N2SnSr (I-4m2, #119) by DFT (r2SCAN) → net magnetic moment 0.00 μB per atom
Eu6O2PbSn (P4/mmm, #123) by DFT (r2SCAN) → shear modulus 39.7 GPa, Young's modulus 96 GPa
copper aluminum diselenide (CuAlSe2) (Pna21, #33) by DFT (r2SCAN) → formation energy -0.75 eV per atom
As2S2Se (Cmc21, #36) by vdW-DF3-opt2 → computed band gap 1.43 eV [observed: As2S2Se (amorphous): optical gap 1.79 eV (298 K, photon energy where absorption coefficient is about 8 cm-1, optical transmission)]
CMn2N2O (P-6m2, #187) by DFT (r2SCAN) → net magnetic moment 0.00 μB per atom
PbCuFeS3 (Cc) by DFT (r2SCAN) → volume 22.1 Å³ per atom
CsFFe2O3 (P6322, #182) by DFT (r2SCAN) → net magnetic moment 0.00 μB per atom
KO2H3 (P21/c) by HSE06+D3 → computed least direct gap 6.43 eV, density 2.03 g/cm³
α-dysprosium(III) sulfide by DFT-PBE (remark: 4f moments left out) → net magnetic moment 0.00 μB per atom
silver nitrate (AgNO3) (P63/m, #176) by DFT (r2SCAN) → formation energy -0.28 eV per atom [observed: AgNO3 (Pbca): formation enthalpy -0.25784 eV/atom (298.15 K)]
CsIO6Si (P312, #149) by r2SCAN+rVV10 → density 4.53 g/cm³, energy above competing phases 87 meV/atom, cohesive energy 4.23 eV/atom
CsLiF2 (C2/c) by DFT (r2SCAN) → volume 17.7 Å³ per atom [observed: volume 17.88 Å³/atom (diffraction)]
BaCuSe2 (P4/nmm) by DFT (r2SCAN) → volume 26.6 Å³ per atom
BiLuO3 (Pnma, #62) by r2SCAN+rVV10 → density 9.27 g/cm³, energy above competing phases 59 meV/atom, cohesive energy 5.71 eV/atom
RbAuTe (Pmma) by r2SCAN+rVV10 → density 6.41 g/cm³, energy above competing phases -53 meV/atom, cohesive energy 3.12 eV/atom
NaCu2Ni2Te3 (P-6m2) by DFT (r2SCAN) → volume 20.8 Å³ per atom
SbY3 (P63/mmc, #194) by DFT-PBE → largest atomic moment 0.22 μB, magnetisation 0.11 T, size of the spin polarisation at Fermi level 12 %, lead of parallel spins over the best other order 2 meV per magnetic atom
Bi3Sm (Im-3m, #229) by r2SCAN+rVV10 → formation energy -0.37 eV per atom
Eu2InN (Cmcm, #63) by r2SCAN+U → energy of the trivalent state above the divalent one 0.18 eV per ion, shrinkage in volume from the divalent to the trivalent state 11.2 %
CrNaTe2 (P-3m1, #164) by r2SCAN+rVV10 → computed least direct gap 1.16 eV
FeV2O4 (Fddd) by r2SCAN+U → net magnetic moment 0.00 μB per atom [observed: FeV2O4 (spinel, Fd-3m): saturation moment per atom 0.151 μB (4 K)]
AsNi2PSr (P4/nmm, #129) by DFT (r2SCAN) → volume 17.5 Å³ per atom
3R-tantalum disulfide by rev-vdW-DF2 → density 7.02 g/cm³, states at Fermi level 0.79 per eV per atom [observed: TaS2 (phase not stated): density 6.86 g/cm³]
rubidium orthoborate (Rb3BO3) (P63/m, #176) by DFT-PBE → volume 27.7 Å³ per atom
gadolinium oxyhydroxide (GdO(OH)) (P21/m, #11) by DFT (r2SCAN) → volume 11.6 Å³ per atom
Ni2In-type GeMnNi by DFT (r2SCAN) → density 7.89 g/cm³, cohesive energy 4.21 eV/atom, states at Fermi level 0.31 per eV per atom
Br6MnTi2 (P-31m, #162) by r2SCAN+U+rVV10 → density 4.28 g/cm³, energy above competing phases 0 meV/atom
Be(BF4)2 (P4/ncc) by hybrid DFT (HSE06) → computed band gap 10.85 eV
vanadium antimonate (VSbO4) (Cmmm, #65), start: HSE06 by spin-polarised G0W0 from HSE06 → margin from the conduction edge up to the lowest empty d level by G0W0 from HSE06 0.61 eV
Br2O5Sc2Sr3 (I4/mmm, #139) by r2SCAN+rVV10 → formation energy -3.31 eV per atom
NaS4TaTl2 (Ama2, #40) by DFT-PBE → volume 28.0 Å³ per atom
CsLuO2 (P-3m1, #164) by hybrid DFT (HSE06) → net magnetic moment 0.00 μB per atom